ZrSSe, sheet, +0.8% biaxial strain in its plane
functional: WC
remark: doubtful
conduction band minimum below the vacuum level: 5.1 eV

Ca2OsH6 in Fm-3m
functional: GW (G₀W₀@PBE)
computed bandgap energy: 4.2 eV

In2S2Te in I41md
functional: SevenNet-0 (machine-learned potential)
elastic tensor component C44: 8.92 GPa
Poisson's ratio νH in the Hill approximation: 0.244
longitudinal wave velocity of the polycrystalline aggregate: 2.489 km s⁻¹
polycrystalline shear wave velocity: 1.448 km s⁻¹
Debye temperature (elastic): 147.2 K

Sn3Sb2 in Pn-3m, +2% biaxial strain in the (001) plane
functional: PBEsol
ρ_calc: 5.659 g/cc
⟨dNN⟩: 3.059 Å
min. Sb–1NN distance: 3.059 Å
maximum first-shell Sb–neighbour separation r_max: 3.059 Å
strain component in the direction normal to (001): -3.774 %

rock-salt InN in Fm-3m, at 3 GPa
functional: TPSS
average DOS within approximately ±0.2 eV of the Fermi level: 0.009 states/eV per atom

monoclinic tungstic oxide in P2_1/c
functional: HSE06@PBE
computed bandgap energy: 2.9 eV
experiment: band gap = 2.7 eV (n-type)

rock-salt lead sulphide
functional: PBE+SOC
volume per atom: 27 A^3/atom
experiment: volume = 25.86 Å³/atom (120 K, diffraction)

Li4Co3OF8 in Cm, -2% isotropic strain within the (100) plane
functional: r²SCAN
net magnetization: 0.6 μB/atom

MoSSe in P-3m1, +1.5% [0001] uniaxial strain
functional: PET-OMAD-S+D3(BJ) (machine-learned potential)
volume per atom: 18 A^3/atom

W4SeS7 in Cm, -2.4% isotropic strain within the (100) plane
functional: PBE+D3(BJ)
lattice parameter along the a axis: 25.25 Å
b lattice parameter: 3.093 Å
cell length c: 5.355 Å
ρ_calc: 8.443 g/cc
⟨dNN⟩: 2.403 Å
min. W–1NN distance: 2.388 Å

SnHgSe2 in P-4m2
functional: PET-OMAD-S (machine-learned potential)
enthalpy of formation: -0.1 eV atom⁻¹

Mo2SSe3, freestanding sheet, +1.6% uniaxial strain along the shortest lattice vector
functional: PBEsol
remark: doubtful
ionisation energy: 5.4 eV

NdLaBr4, freestanding sheet, both in-plane lattice constants changed by +6%
functional: HSE06
net magnetization: 0.7 μB/atom

AuYO2 in P3m1
functional: PBEsol
average DOS within approximately ±0.2 eV of the Fermi level: 0.263 states/eV per atom
average vF: 3.973 10⁵ m/s

LuSc2N3 in Immm, +0.8% [001] uniaxial strain
functional: r²SCAN
computed Eg (direct): 1.007 eV

Sr2CuBiO6 in Fm-3m
functional: PBEsol
volume per atom: 13 A^3/atom

Ti2InC in P63/mmc, +1.5% biaxial strain in the (11-20) plane
functional: PET-OMAD-S (machine-learned potential)
volume per atom: 15 A^3/atom

HfGeSi2O8 in Pmmm, +1.2% [100] uniaxial strain
functional: PBE
lattice parameter along the a axis: 2.915 Å
b lattice parameter: 6.357 Å
cell length c: 6.351 Å
ρ_calc: 6.142 g/cc
⟨dNN⟩: 1.865 Å
min. Ge–1NN distance: 1.823 Å

Ruddlesden-Popper Ba2ZrO4
functional: PBEsol
remark: doubtful: it includes the strain energy of another functional's geometry
enthalpy of formation: -3.2 eV atom⁻¹

HfZrS2Se2, freestanding sheet, both in-plane lattice constants changed by +1.5%
functional: PBE0@PBE
computed Eg (direct): 2.554 eV

Tl4GaAlSb6 in Pm
functional: r²SCAN
remark: doubtful
average DOS within approximately ±0.4 eV of the Fermi level: 0.078 states/eV per atom

AlAgSTe in Pmm2
functional: r²SCAN
enthalpy of formation: -0.4 eV atom⁻¹

AlB3N2As2 in Pmm2
functional: HSEsol
computed Eg (direct): 1.621 eV

Fe9MnPtPd in Pm
functional: LDA (VWN)
net magnetization: 2.0 μB/atom

MnTe (manganese monotelluride) in Fm-3m
functional: SCAN
remark: not the ground state
volume per atom: 25 A^3/atom
experiment: MnTe (P63/mmc): volume = 25.25 Å³/atom (diffraction)

MnFe2Co in Immm
functional: PW91
computed bandgap energy: 0.0 eV

CaHfPd4P4 in C2/m, -1% [010] uniaxial strain
functional: PBE
volume per atom: 17 A^3/atom

Ti2SiGe in C2/m
functional: PBE+SOC
average DOS within approximately ±0.2 eV of the Fermi level: 0.533 states/eV per atom

In3Ga2AlN6 in P3m1
functional: GFN1-xTB (tight binding)
volume per atom: 15 A^3/atom

wurtzite zinc(II) sulfide, +2% isotropic strain within the (0001) plane
functional: PBE
volume per atom: 21 A^3/atom
experiment: unstrained ZnS (P63mc): volume = 19.81 Å³/atom (diffraction)

SiPN3 in Amm2
functional: PBE0@PBE
computed bandgap energy: 3.4 eV

Li3Cl2F in I4/mmm
functional: SevenNet-0+D3(BJ) (machine-learned potential)
bulk modulus B: 34 GPa